{"compound": "CdI2-type magnesium dichloride", "system": "biaxially strained by +0.5% in the (0001) plane", "method": "rVV10", "m_h* (harmonic average over directions) [mₑ]": 1.136, "strain-induced change in total energy [meV/atom]": 0.297, "mean in-plane normal stress in the tension-positive convention [GPa]": 0.422}
{"compound": "Sr2FeTeO6", "space_group": "Fm-3m", "method": "PET-OMat-S (machine-learned potential)", "polycrystalline shear modulus in the Voigt-Reuss-Hill approximation [GPa]": 63.66, "VRH Young's modulus [GPa]": 162.2, "elastic stiffness constant C11 [GPa]": 197.7, "elastic stiffness constant C12 [GPa]": 80.19, "elastic stiffness constant C44 [GPa]": 67.16}
{"compound": "Hf2TiMoSi4", "space_group": "Pmm2, orthorhombic", "method": "MACE-MPA-0 (machine-learned potential)", "enthalpy of formation [eV/atom]": -0.40}
{"compound": "hexagonal tungsten disilicide", "system": "biaxially strained by +1% in the (11-20) plane", "method": "GGA-PBEsol", "remark": "without LO-TO splitting", "highest phonon wavenumber at q = 0 (without LO–TO splitting) [cm^-1]": 411, "experiment": "WSi2 (I4/mmm): highest zone-centre phonon 450 cm⁻¹ (film, Raman scattering)"}
{"compound": "yttrium trifluoride", "space_group": "Pnma, orthorhombic", "method": "PET-OMAD-S (machine-learned potential)", "remark": "doubtful: it relaxed to a cell whose proportions differ from the given one's by over 8%", "average volume per atom [Å^3/atom]": 11.8, "experiment": "volume 11.96 Å³/atom (diffraction)"}
{"compound": "Ga3AsSb2", "space_group": "Imm2, orthorhombic", "method": "PET-OMAD-S (machine-learned potential)", "enthalpy of formation [eV/atom]": -0.18}
{"compound": "Bi3Sb3Se4Te5", "space_group": "Cm, monoclinic", "method": "PET-OMat-S+D3(BJ) (machine-learned potential)", "polycrystalline shear modulus in the Voigt-Reuss-Hill approximation [GPa]": 16.99, "VRH Young's modulus [GPa]": 43.62}
{"compound": "GaAlSe3", "space_group": "Cm, monoclinic", "method": "GGA-PBEsol", "electron effective mass m* [mₑ]": 0.18}
{"compound": "In3PSb2", "space_group": "Imm2, orthorhombic", "method": "DFT-LDA", "average volume per atom [Å^3/atom]": 30.0}
{"compound": "ZrNb7N8", "space_group": "Pmmm", "method": "GGA-PBEsol", "average volume per atom [Å^3/atom]": 10.6}
{"compound": "cubic sodium magnesium fluoride", "method": "GGA-PBEsol", "remark": "without LO-TO splitting", "highest phonon wavenumber at q = 0 (without LO–TO splitting) [cm^-1]": 539}
{"compound": "MoSi2C3", "space_group": "P3m1, trigonal", "system": "biaxially strained by +0.5% in the (0001) plane", "method": "PET-OMat-S (machine-learned potential)", "strain-induced change in total energy [meV/atom]": 0.821, "mean in-plane normal stress in the tension-positive convention [GPa]": 2.229}